Simulation summary

Compound, Symmetry, Case, experiment, Theory, Remark, Result
Ba₂Y₂LiAg₃, "I4mm, tetragonal", "-1.5% uniaxial strain along [001], other dimensions held", -, DFT (r2SCAN), -, average distance from each atom to its closest neighbor 3.170 Å; shortest Ag–neighbor distance in the first coordination shell 3.039 Å; longest Ag bond length in the first coordination shell 3.834 Å
GeVTe₃, "R3̄, rhombohedral", -, -, rVV10, -, formation energy from the elements -0.13 eV atom⁻¹
8H-silicon carbide, -, at 4 GPa, "SiC (8-layer polytype, P63mc): size of the birefringence = 0.0377 (doped, at 584 nm, interference fringes in a prism); SiC (F-43m) at ambient pressure: electronic permittivity = 6.52; SiC (hexagonal (moissanite), P63mc) at ambient pressure: refractive index = 2.65 (single crystal)", DFT (r2SCAN), -, lowest optical phonon frequency at Γ (imaginary shown as negative) 115.2 cm^-1; average electronic part of the relative permittivity 6.551; directionally averaged long-wavelength refractive index 2.559; linear birefringence (e-ray index minus o-ray index) 0.031
PbZn₃Se₃Te, "P3m1, trigonal", -, -, HISS, -, conduction-band effective mass 0.90 m_e
BaAuSi₂P₃, "P2₁/m, monoclinic", -, -, DFT-PBEsol, -, formation energy from the elements -0.50 eV atom⁻¹
SrZn2Al2, Fmmm, -, -, LDA (VWN), -, DOS within ~0.4 eV of EF 0.395 states/eV per atom
BaSrZn₂O₄, "Pmn2₁, orthorhombic", -, -, rigid-ion Morse (force field), -, S-wave velocity of the polycrystalline material 2.567 km s⁻¹; θD from the mean sound velocity 348.8 K
Cs₂Rb₂OIBr, "I4mm, tetragonal", -, -, DSH, -, calculated minimum direct band gap 4.256 eV
VSn₂S₆, "R3̄, rhombohedral", -, -, r²SCAN+rVV10, -, DOS within ~0.2 eV of EF 0.360 states/eV per atom
TiMo₇, "P4/mmm, tetragonal", -2% biaxial strain in the (001) plane, -, WC, -, DOS within ~0.2 eV of EF 0.503 states/eV per atom
Mg2CdZn2Se5, Imm2, -, -, DFT-PBEsol, -, S-wave velocity of the polycrystalline material 2.032 km s⁻¹; θD from the mean sound velocity 232.6 K
RbIrS2, R-3m, -, -, LC-ωPBE, -, volume per atom 20.3 Å^3/atom
orthorhombic NiGe, Pnma, "+2% uniaxial strain along [001], other dimensions held", -, DFT-PBEsol, -, DOS within ~0.2 eV of EF 0.327 states/eV per atom; strain energy 3.081 meV per atom; stress along the uniaxial loading direction (positive for tension) 3.594 GPa
LaNiN, P42/mmc, -, -, DFT-PBEsol, without LO-TO splitting, ω_max(Γ) 697 cm^-1
Ca₄Au₄Bi₃As, "Imm2, orthorhombic", -, -, PET-OMat-S (machine-learned potential), without LO-TO splitting, ω_max(Γ) 196 cm^-1
Rb₂KInBr₄, "P2/m, monoclinic", -, -, DFT-PBEsol, -, bulk modulus B0 16 GPa